Calculated properties

## rock-salt BaO (Fm-3m), (110) surface, 5.9 Å film
HSE06@PBE results
calculated bandgap: 2.30 eV
measured: bulk BaO (Fm-3m): band gap 3.9 eV

## ScInN₂, (112̄0)-oriented film, thickness ≈ 7 Å
GGA-PBEsol results
calculated bandgap: 1.35 eV

## WS₂ (tungsten disulfide) (P6₃/mmc, no. 194), ultrathin sheet, 2 layers thick
HSE results
calculated bandgap: 1.96 eV
measured: WS2 (P63/mmc): band gap 2.73 eV (monolayer, two-photon absorption)

## 3C-silicon carbide
PBE0@PBE results
calculated bandgap: 2.89 eV
measured: band gap 2.4 eV (3C, 300 K)

## zinc-blende GaAs (F-43m)
PBE0 results
calculated bandgap: 1.95 eV
measured: band gap 1.42 eV (sphalerite, 298 K)

## GeSiO₄ (1 0 0) (Pmn2₁, no. 31), thickness t = 4.2 Å
HSE06@PBE results
calculated bandgap: 1.94 eV

## Heusler FeCo2Ge (Fm-3m), (110) surface, 4.1 Å film
GGA-PBE results
calculated bandgap: 0.00 eV

## MnPdGe (101̄0) (P6̄2m, no. 189), thickness t = 10.0 Å
GGA-PBE results
calculated bandgap: 0.00 eV

## B2 nickel monoaluminide (1 1 0), thickness t = 8.1 Å
GGA-PBEsol results
calculated bandgap: 0.00 eV
measured: bulk NiAl (CsCl structure, Pm-3m): band gap 0 eV (metallic, no gap)

## Na₂ClBr (101̄0) (R3̄m, no. 166), thickness t = 10.8 Å
HSE03 results
calculated bandgap: 3.77 eV

## CdTeMoO₆ (P4̄2₁m, no. 113)
r²SCAN results
calculated bandgap: 3.41 eV
measured: band gap 3.59 eV (tetragonal)

## WMoS₂Se₂ (Pm, no. 6), ultrathin sheet, layer number N = 1
HSE06@PBE results
calculated bandgap: 2.20 eV
measured: WMoS2Se2 (alloy, P63/mmc): optical gap 1.74 eV (nanostructure, UV-Vis absorbance)

## In3AlO6 (R3)
HSE06@PBE results
calculated bandgap: 3.33 eV

## Ti₂Ga (101̄0) (P6₃/mmc, no. 194), thickness t = 15.5 Å
LDA results
calculated bandgap: 0.00 eV

## YGa₃N₄ (Pm, no. 6)
HSE06@PBE results
calculated bandgap: 2.30 eV

## Ge₅SiAsP₅ (Cm, no. 8), ultrathin sheet, layer number N = 1
r²SCAN+D3(BJ) results
calculated bandgap: 1.91 eV